When tetragonal Al₃Ni₅Zn₂ [P4/mmm] (-1% biaxial strain parallel to (100)) is calculated with PET-OMAD-S (machine-learned potential), the cell volume per atom is 12 Å3/atom.
When cubic Ga₂LiNi [Fm3̄m] is calculated with PBEsol, the cell volume per atom is 12 Å3/atom.
We ran PBE on monoclinic Si₂TiZr [P2₁/m] (-0.8% biaxial strain parallel to (001)) and found that its cell volume per atom is 16 Å3/atom.
We ran PBEsol on LiAgCl2 [R-3m] and found that its cell volume per atom is 21 Å3/atom.
We ran SevenNet-0 (machine-learned potential) on tetragonal Cs₂F₄Hg [I4/mmm] (under 2 GPa pressure) and found that its cell volume per atom is 22 Å3/atom.
We ran PET-OMAD-S (machine-learned potential) on TiB [Pnma] (-1.6% biaxial strain in the (001) plane) and found that its cell volume per atom is 10 Å3/atom. When unstrained TiB (Pnma) is measured, the volume is 10.67 Å³/atom (diffraction).
We ran PBE on trigonal C₅Si₃Ta₂ [P3m1] (under uniaxial strain of -0.75% in the [0001] direction) and found that its cell volume per atom is 12 Å3/atom.
When orthorhombic AuCuIn [Cmcm] (-2% biaxial strain parallel to (001)) is calculated with PET-MAD-S 1.6 (machine-learned potential), the cell volume per atom is 17 Å3/atom.
When trigonal AlCHfTa [P3̄m1] (ordering with P3̄m1 symmetry, 0% of pairs unlike) is calculated with PET-OMAD-S (machine-learned potential), the cell volume per atom is 15 Å3/atom.
We ran PBEsol on monoclinic SeSnTeZn [Pm] (-3% biaxial strain parallel to (001)) and found that its cell volume per atom is 26 Å3/atom.
When tetragonal Al₂LaLuO₆ [I4̄2m] (under uniaxial strain of +3.6% in the [001] direction) is calculated with PBE, the cell volume per atom is 11 Å3/atom.
When AlB3As4 [Imm2] (at 4.5 GPa) is calculated with GFN1-xTB (tight binding), the cell volume per atom is 15 Å3/atom.